| compound | symmetry | system | theory | remark | result | experimental value |
|---|---|---|---|---|---|---|
| V3Al | P4/mmm | - | hybrid DFT (HSE06) | - | calculated bandgap 0.00 eV | V3Al (phase not stated): band gap 0 eV (a metal, no gap) |
| W7Co6 | R-3m | (10-10) in-plane biaxial strain of -2.4% | PET-OMAD-S (machine-learned potential) | - | average volume per atom 12.5 A^3/atom | - |
| MnFe2PtPd2 | P4mm | - | hybrid DFT (HSE06) | doubtful: it includes the strain energy of another functional's geometry | formation energy from the elements -0.43 eV atom⁻¹ | - |
| Ag3PO4 | P-43n | -1.6% uniaxial strain along [001] | DFT (r2SCAN) | - | strong-absorption onset (α = 10 μm⁻¹) 4.134 eV; reflectivity at 589 nm 12.57 %; refractive index at 589 nm 2.096; extinction coefficient κ (λ = 589 nm) 0.058; refractive index at 193 nm 2.013; extinction coefficient κ (λ = 193 nm) 0.945 | unstrained Ag3PO4 (P-43n): refractive index 1.975 (powder, at 589 nm, grain immersion in index oils) |
| TaCr2MnO8 | Cm | - | DFT (r2SCAN) | - | formation energy from the elements -2.37 eV atom⁻¹ | - |
| HfWS2Se2 | Cm | - | r2SCAN+rVV10 | - | bulk modulus B0 42 GPa | - |
| CrPt5P | P4/mmm | spins antiparallel between neighbouring (001) planes | DFT (r2SCAN) | - | average volume per atom 15.1 A^3/atom | - |
| Ti6Co5Ir | Immm | -2% strain applied along the [010] axis | DFT-PBEsol | - | cell parameter a 4.237 Å; length of lattice vector b 5.816 Å; c lattice constant 12.69 Å; D_calc 8.219 g/cm^3; average nearest-neighbor distance 2.545 Å; shortest Ir nearest-neighbour distance 2.595 Å | - |